Calculated properties

Within HSE06 hybrid DFT, P2YbZn2 [P-3m1, trigonal] is found to have a volume per atom of 19.2 Å³ per atom. In the lab, it shows a volume of 19.02 Å³/atom (diffraction).

MnCdAl2 [I4/mmm] was studied in DFT-LDA (remark: not the ground state), where its single-crystal elastic constant C12 equals 142.8 GPa, its single-crystal elastic constant C13 equals 64.70 GPa, its single-crystal elastic constant C33 equals 236.4 GPa, its single-crystal elastic constant C44 equals 63.27 GPa, its largest atomic spin magnetic moment equals 1.266 Bohr magnetons and its MAE per atom (> 0 for easy axis) equals 0.009 meV/atom.

AlFe3U2 [P63/mmc, hexagonal] was studied in r2SCAN meta-GGA (remark: doubtful; without LO-TO splitting), where its ω_max(Γ) equals 386 cm^-1.

Within MACE-MPA-0 (machine-learned potential), Ag2HgPbS2Te2 [C2, monoclinic] (+2% strain applied along the [010] axis) is found to have a volume per atom of 30.7 Å³ per atom.

Within DFT (PBEsol), Cd7STe6 [R3m, rhombohedral] (+0.5% equibiaxial strain in (0001)) is found to have a calculated bandgap of 0.35 eV.

Within DFT (PBEsol), AuNi5 [P4/mmm, tetragonal] is found to have a single-crystal elastic constant C13 of 185.3 GPa, a single-crystal elastic constant C33 of 243.8 GPa, a single-crystal elastic constant C44 of 114.7 GPa, a largest atomic spin magnetic moment of 0.657 Bohr magnetons, a polycrystalline Poisson's ratio ν (Hill average) of 0.335 and a polycrystalline longitudinal elastic wave velocity vl of 5.217 km s⁻¹.

silica [P6322, hexagonal] (-2.4% strain applied along the [11-20] axis) was studied in non-SCC DFTB (tight binding) (remark: doubtful: the cells may differ in a second way, such as a distortion that only some of them made, so their differences needn't come from the stated change), where its strain energy per atom equals 1.715 meV/atom and its uniaxial normal stress (compression negative) equals -1.597 GPa.

PdSn6 [P4/mmm, tetragonal] was studied in SevenNet-l3i5 (machine-learned potential) (remark: doubtful: it relaxed to a cell whose proportions differ from the given one's by over 8%), where its volume per atom equals 26.5 Å³ per atom.